Calculated properties

formula; symmetry; case; experimental value; functional; remark; result
La4FeRuRh2Ge8; Cm, no. 8; -; -; PET-OMat-S (machine-learned potential); -; "shear modulus (Hill average) 41.90 GPa; Young's modulus (Hill average) 108.8 GPa; highest zone-centre vibration of the computed cell 272.1 cm⁻¹; energy of mixing from La2FeRhGe4 and La2RuRhGe4 in the Amm2 structure -1.775 meV/atom; Poisson's ratio (Hill average) 0.298; longitudinal speed of sound in a polycrystal 4.379 km/s"
Ga2SeS; R3m; sheet, 2 layers; -; LDA; doubtful; electron affinity 3.93 eV
MgAlGaO4; Cm, no. 8; -; -; PBEsol; -; "mean electronic relative permittivity 3.541; long-wavelength refractive index (mean over directions) 1.882"
Cs2SnBrI3 (100); Immm, no. 71; 5.8 Å film; -; PBEsol; -; ionization potential 4.72 eV
Al7P4As2Sb; R3m, no. 160; neutral phosphorus-site vacancy (site 3 of 4), 56-atom cell, from the pure elements; -; r²SCAN; -; formation energy 4.36 eV
Pd3NiSn6; P2_1/c, no. 14; neutral tin-site vacancy (next to 1 Ni, 4 Pd and 4 Sn), 40-atom cell; -; optB88-vdW; -; density of states within about 0.4 eV of the Fermi level 0.450 states/eV per atom
RhAg2In; P4/mmm, no. 123; neutral silver-site vacancy, 32-atom cell; -; mBEEF; -; density of states within about 0.4 eV of the Fermi level 0.287 states/eV per atom
CoPTe (110); P2_1/c, no. 14; 12.2 Å film; -; HSE06; doubtful: it includes the strain energy of another functional's geometry; surface energy 1.46 J/m²
Mg4ScRh5; P4/mmm; -; -; PBEsol; -; formation energy -0.53 eV per atom
Ba2CdTeO6; Fm-3m, no. 225; neutral barium-site vacancy, 30-atom cell; undoped Ba2CdTeO6 (I4/m): band gap = 3.3 eV (powder, diffuse reflectance); PBEsol; -; "computed widest gap near the Fermi level 1.022 eV; computed gap between filled and empty levels 0.000 eV"
antifluorite Mg2Ge; Fm-3m; (110) surface, 9.0 Å film; -; r²SCAN; -; "mean distance to the nearest neighbour 2.712 Å; distance between the film's outermost nuclei 6.778 Å; shortest distance between two atoms 2.686 Å"
rock-salt scandium(III) nitride; Fm-3m, no. 225; neutral nitrogen-site vacancy, 32-atom cell, Sc-rich; -; r²SCAN; -; formation energy -0.37 eV